Simulation summary

| formula | space group | system | theory | remark | result | expt. |
|---|---|---|---|---|---|---|
| GaZn3Pd3Ba3Si2 | #8 | - | r2SCAN meta-GGA | - | mass density 6.119 g/cm^3; average nearest-neighbor distance 2.704 Å; a-axis lattice constant 7.574 Å; unit-cell parameter b 13.12 Å; c lattice constant 6.286 Å; lattice angle β of the conventional cell 113.7 ° | - |
| AgPdYGe2 | #119 | - | DFT (PBEsol) | without LO-TO splitting | highest-frequency Γ mode without LO–TO splitting 282 1/cm | - |
| K2Ba2BiSb | P-4m2 | - | PBE0 | without LO-TO splitting | highest-frequency Γ mode without LO–TO splitting 128 1/cm | - |
| monoclinic barium carbonate | #11 | at a pressure of 12 GPa | DFT (PBEsol) | without LO-TO splitting | highest-frequency Γ mode without LO–TO splitting 1478 1/cm | BaCO3 (Pnma) at ambient pressure: highest zone-centre phonon = 1520 cm⁻¹ (unpolarised Raman) |